Calculated properties

Crystal; Space group; Method; Result; measured
Ca6IrSb2; P-62m; r2SCAN+rVV10; largest on-site spin moment (sphere-integrated) 0.27 μ_B; -
tetragonal EuAg2Si2; No. 139; DFT (r2SCAN); largest on-site spin moment (sphere-integrated) 6.75 μ_B; -
T′-La2CuO4; No. 139; DFT (r2SCAN); largest on-site spin moment (sphere-integrated) 0.48 μ_B; La2CuO4 (Cmce): ordered moment 0.6 μB (for Cu, neutron diffraction)
tetragonal RbGdSe4; No. 125; r2SCAN+rVV10; largest on-site spin moment (sphere-integrated) 7.02 μ_B; -
orthorhombic CrBr2F2; No. 65; r2SCAN+U+rVV10; largest on-site spin moment (sphere-integrated) 2.42 μ_B; -
monoclinic Ba4AmIr3O12; No. 12; DFT (r2SCAN); largest on-site spin moment (sphere-integrated) 4.66 μ_B; -
monoclinic NaLaCoWO6; No. 4; r2SCAN+U; "largest on-site spin moment (sphere-integrated) 2.61 μ_B; energy difference E_non-AM − E_AM between the most stable non-altermagnetic and altermagnetic orders -3.5 meV per magnetic atom"; -
monoclinic MnSO4·H2O; No. 15; r2SCAN+U; "largest on-site spin moment (sphere-integrated) 4.25 μ_B; energy difference E_non-AM − E_AM between the most stable non-altermagnetic and altermagnetic orders -1.7 meV per magnetic atom"; -
tetragonal Zr3MnRh2; No. 123; DFT (r2SCAN); largest on-site spin moment (sphere-integrated) 3.51 μ_B; -
orthorhombic Ti3Pd4Zn4; No. 71; DFT (r2SCAN); largest on-site spin moment (sphere-integrated) 0.43 μ_B; -
orthorhombic Na5MnZr2F15; No. 63; r2SCAN+U; "largest on-site spin moment (sphere-integrated) 4.20 μ_B; average spin splitting in the highest 1 eV of occupied states 0.001 eV; average spin splitting within 1 eV above the conduction band minimum 0.004 eV; energy difference E_non-AM − E_AM between the most stable non-altermagnetic and altermagnetic orders 0.0 meV per magnetic atom"; -
monoclinic Mn2NbO3(PO4); No. 8; r2SCAN+U; "largest on-site spin moment (sphere-integrated) 4.13 μ_B; energy difference E_non-AM − E_AM between the most stable non-altermagnetic and altermagnetic orders -3.3 meV per magnetic atom"; -